Simulation summary

compound & space group & system & method & remark & volume [Å³/atom] & measured \\
\hline
LiTl2AlF6 & Fm-3m & - & SevenNet-l3i5 (machine-learned potential) & - & 14 & - \\
Ru$_{4}$C$_{2}$SSe & P$\bar{6}$m2, hexagonal & - & DFT (PBEsol) & - & 13 & - \\
SrCdSi & I$\bar{4}$m2, tetragonal & - & PET-MAD-S 1.6 (machine-learned potential) & - & 27 & - \\
ordered Cd$_{0.75}$Hg$_{0.25}$S & P$\bar{4}$3m, cubic & - & PET-MAD-S 1.6 (machine-learned potential) & - & 26 & - \\
Ti$_{4}$WV$_{3}$C$_{4}$ & R3m, rhombohedral & - & DFT (PBEsol) & - & 12 & - \\
NiSn & P6$_{3}$/mmc, hexagonal & -0.75% uniaxial strain along [0001] & OFR2 & - & 17 & unstrained NiSn (P63/mmc): volume = 18.18 Å³/atom (diffraction) \\
CsCl-type VFe & - & - & DFT (LDA) & - & 11 & volume = 12.32 Å³/atom (diffraction) \\
Si$_{2}$C$_{3}$ & C2/m, monoclinic & - & DFT (PBEsol) & - & 10 & - \\
Ba$_{2}$ZnAs$_{2}$ & Ibam, orthorhombic & - & hybrid DFT (HSE06) & - & 31 & volume = 30.14 Å³/atom (200 K, diffraction) \\
tetragonal ZrGaIn2 & I4/mmm, tetragonal & - & PET-OMAD-S (machine-learned potential) & - & 20 & - \\
scandium orthoarsenate & I4$_{1}$/a, tetragonal & - & hybrid DFT (HSE06) & - & 10 & - \\
HfGeTe & P4/nmm & - & optB88-vdW & - & 22 & volume = 21.22 Å³/atom (diffraction) \\
Cu$_{7}$Si & Fm$\bar{3}$m, cubic & -0.5% uniaxial strain along [110] & r2SCAN+rVV10 & - & 11 & - \\
Cs$_{2}$SrSn$_{2}$Se$_{2}$S$_{2}$ & C2/m, monoclinic & - & DFT (r2SCAN) & - & 34 & - \\
Na$_{2}$MgCl$_{4}$ & Cmmm, orthorhombic & - & DFT (PBEsol) & - & 24 & - \\
Cd$_{2}$Zn$_{2}$S$_{3}$Te & Amm2, orthorhombic & at 4 GPa & DFT (r2SCAN) & - & 23 & - \\
CuHg$_{2}$GaTeS$_{3}$ & P1, triclinic & - & r2SCAN+SOC & - & 24 & - \\
Li3BiS4 & I-42m & - & DFT (r2SCAN) & - & 22 & - \\
TiNb$_{2}$ & P6$_{3}$/mmc, hexagonal & - & DFT (PBEsol) & - & 17 & - \\
MgCdZnS$_{3}$ & Imm2, orthorhombic & - & optPBE-vdW & - & 23 & - \\
Li3SbO4 & P-43n & - & MACE-MPA-0 (machine-learned potential) & - & 12 & Li3SbO4 (P2/c): volume = 9.49 Å³/atom (293 K, diffraction) \\
ScMnAsO & P4/nmm, tetragonal & +0.5% biaxial strain in the (001) plane & CHGNet 0.3.0 (machine-learned potential) & - & 16 & - \\
Cd$_{2}$HgS$_{2}$Te & Imm2, orthorhombic & -1.5% biaxial strain in the (010) plane & DFT (r2SCAN) & - & 28 & - \\
ZnAl$_{2}$SnO$_{6}$ & P$\bar{3}$m1, trigonal & - & vdW-DF2 & - & 12 & - \\
ordered Mg$_{0.25}$Cd$_{0.75}$S & R3m, rhombohedral & - & DFT (r2SCAN) & - & 25 & - \\
MgAg$_{2}$GeSe$_{4}$ & I$\bar{4}$, tetragonal & +1.6% uniaxial strain along [100] & DFT (r2SCAN) & - & 26 & - \\
ordered LiCl$_{0.5}$Br$_{0.5}$ & P$\bar{4}$m2, tetragonal & at 1 GPa & SevenNet-0 (machine-learned potential) & - & 22 & - \\
lead polonide & F$\bar{4}$3m, cubic & - & DFT (r2SCAN) & - & 51 & PbPo (Fm-3m): volume = 35.77 Å³/atom (diffraction) \\
TiWN$_{2}$ & P$\bar{6}$m2, hexagonal & - & PET-OMAD-S (machine-learned potential) & - & 11 & - \\
MoRh2Cu & I4/mmm & - & DFT (r2SCAN) & - & 14 & - \\
Pb$_{3}$SeTe$_{2}$ & P$\bar{3}$m1, trigonal & - & DFT (PBEsol) & - & 32 & - \\
Cu$_{3}$AuF$_{8}$ & C2/m, monoclinic & - & HSE06+D3(BJ) & not the ground state & 13 & - \\